Simulation summary

Co1 In1 (Pm3̄m) was studied in r²SCAN, where its V/N equals 15.0 Å^3/atom.
Within HSE06, C4 Hf1 Mo2 Si1 (P3m1) is found to have a D(E) averaged from about 0.2 eV below to about 0.2 eV above E_F of 0.255 states/eV per atom, a Hill shear modulus of 76.84 GPa, a Hill-averaged Young's modulus of 205.7 GPa, a C11 of 356.6 GPa, a C12 of 222.3 GPa and a C13 of 113.6 GPa.
Fr2 I5 Nb1 Se1 (I4mm) was studied in HSE06, where its formation energy from the elements equals -1.16 eV/atom.
Within PET-OMAD-S (machine-learned potential), Ge1 Nb2 O8 Sr1 (C2/m) (-3% biaxial strain in the (001) plane) is found to have a frequency of the lowest Γ-point optical mode (negative values denote imaginary frequencies) of 45.23 1/cm.
Hf1 Sb1 Zr1 (C2/c) was studied in PBEsol, where its D(E) averaged from about 0.4 eV below to about 0.4 eV above E_F equals 0.656 states/eV per atom and its excess enthalpy over a mechanical mixture of I4/mmm Zr₂Sb and I4/mmm Hf₂Sb equals 0.303 meV atom⁻¹.
Within r2SCAN+D3(BJ), β-white P (at 1.5 GPa) (remark: without LO-TO splitting) is found to have a highest Γ-point phonon frequency of 623 1/cm. Experimentally, P (orthorhombic A17 black phosphorus, Cmce) at ambient pressure has a highest zone-centre phonon of 467 cm⁻¹ (Raman).
TiNbV4 (F-43m) was studied in SevenNet-0 (machine-learned potential), where its V/N equals 15.0 Å^3/atom.
B6 Mn1 Ti2 (R3̄m) was studied in SCAN (remark: doubtful: it includes the strain energy of another functional's geometry), where its formation energy from the elements equals -0.75 eV/atom.
Within GAM, Al1 Fe1 Mo1 (P3̄m1) (remark: not the ground state) is found to have a V/N of 14.0 Å^3/atom.
Within HSE06, Al1 Hf1 In2 (I4̄m2) is found to have a V/N of 20.5 Å^3/atom.
AgRhS2 (R-3m) was studied in r²SCAN, where its CBM effective mass equals 0.30 m_0.
Cd2 S1 Te3 Zn2 (P3m1) was studied in AM05, where its frequency of the lowest Γ-point optical mode (negative values denote imaginary frequencies) equals 22.69 1/cm.
Within HSE06, Mo1 Nb2 S6 (R3̄) is found to have a D(E) averaged from about 0.2 eV below to about 0.2 eV above E_F of 0.457 states/eV per atom.
Fe1 S1 (P4/nmm) (+2% uniaxial strain along [100]) was studied in rVV10 (remark: without LO-TO splitting), where its highest Γ-point phonon frequency equals 392 1/cm.
Within SG4, TaWNb (Amm2) (remark: doubtful: it includes the strain energy of another functional's geometry) is found to have a formation energy from the elements of -0.04 eV/atom.
Within HSE06, F6 Pd1 Ru1 (R3̄) (+1% biaxial strain in the (0001) plane) is found to have a total magnetic moment per atom of 0.50 μB/atom.
F8 In1 Pd2 (C2/m) (-1% uniaxial strain along [010]) was studied in HSE06, where its D(E) averaged from about 0.4 eV below to about 0.4 eV above E_F equals 0.116 states/eV per atom, its total energy per atom referenced to zero strain equals 0.572 meV atom⁻¹ and its uniaxial stress σ (positive in tension) equals -1.283 GPa.
Within PET-OMAD-S (machine-learned potential), ordered HgSe₀.₆Te₀.₄ (R3m) is found to have a C44 of 10.17 GPa, a Hill-averaged Poisson ratio of 0.377, a longitudinal sound velocity v_l (polycrystalline) of 2.777 km/s, a polycrystalline transverse sound velocity of 1.232 km/s and a Debye temperature from elastic constants of 131.6 K.
Within PBEsol, Al2 Bi1 La1 O6 (R3) (+3% biaxial strain in the (0001) plane, other dimensions held) is found to have a total energy per atom referenced to zero strain of 26.15 meV atom⁻¹ and a mean in-plane stress σ_∥ (positive = tensile) of 12.06 GPa.
CaPb3Ga4O10 (P1) was studied in PBEsol, where its CBM effective mass equals 0.41 m_0.
Within LAK, Al2 Ni1 (Fm3̄m) (remark: doubtful: it includes the strain energy of another functional's geometry) is found to have a formation energy from the elements of -0.36 eV/atom.
Within r2SCAN+D3(BJ)-ATM, WSeCl4 (P-1) (remark: doubtful) is found to have a CBM effective mass of 3.10 m_0.
Ga1 N4 Sc2 Y1 (R3m) was studied in PBEsol, where its formation energy from the elements equals -1.50 eV/atom.
Ba2 O9 Sr1 W2 (R3̄m) was studied in MACE-MPA-0+D3(BJ) (machine-learned potential), where its V/N equals 14.2 Å^3/atom.
B2 C1 Pt2 Sr1 (I4/mmm) was studied in PBEsol (remark: without LO-TO splitting), where its highest Γ-point phonon frequency equals 1310 1/cm.
Al1 Ga2 P1 Sb2 (P3m1) (-1% biaxial strain in the (10-10) plane) was studied in PET-OMat-S (machine-learned potential), where its frequency of the lowest Γ-point optical mode (negative values denote imaginary frequencies) equals 40.35 1/cm.
Within BEEF-vdW, Cu3 Pt2 Sr1 (P6/mmm) is found to have a C33 of 199.2 GPa, a C44 of 46.81 GPa, a Hill-averaged Poisson ratio of 0.309, a longitudinal sound velocity v_l (polycrystalline) of 3.884 km/s, a polycrystalline transverse sound velocity of 2.041 km/s and a Debye temperature from elastic constants of 259.9 K.
Ag1 Br1 Cl1 (P2₁/m) was studied in r2SCAN+D3(BJ), where its unit-cell parameter a equals 6.717 Å, its b-axis lattice constant equals 3.653 Å, its unit cell dimension c equals 6.952 Å, its mass per unit volume equals 4.814 g cm⁻³, its average distance from each atom to its closest neighbor equals 2.515 Å and its lattice angle β of the conventional cell equals 115.5 °.
Bi1 Cl6 In1 Li2 (R3̄) was studied in PBEsol, where its V/N equals 27.9 Å^3/atom.
Ag1 Au2 In1 Sr2 (P1) was studied in HISS, where its calculated energy band gap equals 0.00 eV.
Mn1 Ru1 (R3̄m) (on the lattice of NiMn) was studied in PET-OMat-S (machine-learned potential), where its frequency of the lowest Γ-point optical mode (negative values denote imaginary frequencies) equals 131.4 1/cm.
Within HSE06, Cd1 Mg2 Zr2 (I4/mmm) is found to have a D(E) averaged from about 0.2 eV below to about 0.2 eV above E_F of 0.705 states/eV per atom.